First-principles data

Calculations on HfTiN [C2/m] with SevenNet-l3i5 (machine-learned potential) yield a cell volume per atom of 14 Å3/atom.

Calculations on Nb3Mo2CrC5N [Cm] with DFT-HSE06 (remark: not the ground state; doubtful: the cell isn't fully relaxed) yield a cell volume per atom of 11 Å3/atom.

Calculations on Cd2OTe [I-42d] with r2SCAN+rVV10 yield a cell volume per atom of 23 Å3/atom.

Calculations on CuSn2 [Fm-3m] with HISS yield a cell volume per atom of 22 Å3/atom.

With MEAM (force field), we obtain for MoPt5 [P-62m] a cell volume per atom of 15 Å3/atom.

With DFT-PBEsol, we obtain for Ir5InGa4 [P4/mmm] a cell volume per atom of 14 Å3/atom.

Calculations on Mn2Fe [C2/m] with DFT-PBEsol yield a cell volume per atom of 10 Å3/atom.

With r2SCAN+D3(BJ), we obtain for HBiSe2O6 [Cmc2_1] a cell volume per atom of 17 Å3/atom.

With DFT-PBEsol, we obtain for ZrNb2C2 [Immm] a cell volume per atom of 14 Å3/atom.

With DFT-PBEsol, we obtain for Zr3FeCu [C2/m] a cell volume per atom of 18 Å3/atom.

With PET-OMat-S (machine-learned potential), we obtain for Y2BiPS2 [P-4m2] a cell volume per atom of 22 Å3/atom.

With DFT-PBEsol, we obtain for Bi2Se3 (bismuth selenide) [R-3c] a cell volume per atom of 31 Å3/atom. In the lab, Bi2Se3 (R-3m) shows a volume of 28.38 Å³/atom (diffraction).

With DFT-HSE06, we obtain for LaRhGa4Ge2 [P4/mmm] a cell volume per atom of 19 Å3/atom.

Calculations on Mg3Zn3S5Se [P1] with DFT-PBEsol yield a cell volume per atom of 21 Å3/atom.

With SevenNet-l3i5 (machine-learned potential), we obtain for Fe2Pt2PdNi [Cm] a cell volume per atom of 14 Å3/atom.

Calculations on In4PAsBiSb [Pm] with optPBE-vdW yield a cell volume per atom of 33 Å3/atom.

Calculations on TaMnCoAl [F-43m] with MACE-MPA-0 (machine-learned potential) yield a cell volume per atom of 13 Å3/atom.

With PET-OMat-S (machine-learned potential), we obtain for FeNi2 [I4/mmm] a cell volume per atom of 11 Å3/atom.

Calculations on Sc2TaBC [C2] with DFT-PBEsol yield a cell volume per atom of 15 Å3/atom.

With DFT-r2SCAN, we obtain for MoPt2 [Immm] a cell volume per atom of 15 Å3/atom. In the lab, MoPt2 (Immm) shows a volume of 15.06 Å³/atom (diffraction).

With PET-OMAD-S (machine-learned potential), we obtain for ScAg2Al3 [P6/mmm] a cell volume per atom of 18 Å3/atom.

With SevenNet-l3i5 (machine-learned potential), we obtain for Y2NiPdAs2 [Pmc2_1] a cell volume per atom of 19 Å3/atom.

Calculations on Co2PtNiAl2 [P4mm] with DFT-r2SCAN yield a cell volume per atom of 12 Å3/atom.

With MACE-MPA-0 (machine-learned potential), we obtain for Sr2Sb2O7 (strontium pyroantimonate) [Cmcm] a cell volume per atom of 15 Å3/atom.

With HISS, we obtain for ordered MnAl1.5Ga1.5 [C222] (remark: doubtful) a cell volume per atom of 16 Å3/atom.

With DFT-PBEsol, we obtain for Ca5Mg [P4/mmm] a cell volume per atom of 37 Å3/atom.

With PET-OMat-S+D3(BJ) (machine-learned potential), we obtain for W2AlGaSe8 [Cm] a cell volume per atom of 21 Å3/atom.

Calculations on NaO (sodium peroxide) [P6_3/mmc] with SevenNet-l3i5 (machine-learned potential) yield a cell volume per atom of 13 Å3/atom. When NaO (P-62m) is measured, the volume is 12.40 Å³/atom (diffraction).

With DFT-PBEsol, we obtain for ZnSe [Pmmn] a cell volume per atom of 24 Å3/atom. In experiments on ZnSe (F-43m), the volume is 22.55 Å³/atom (diffraction).

With DFT-r2SCAN, we obtain for Mn2FeSn [F-43m] a cell volume per atom of 15 Å3/atom.

Calculations on HfWS2Te2 [Cm] with rev-vdW-DF2 yield a cell volume per atom of 23 Å3/atom.

With DFT-PBEsol, we obtain for HfTa2TiSi2 [Pmc2_1] a cell volume per atom of 16 Å3/atom.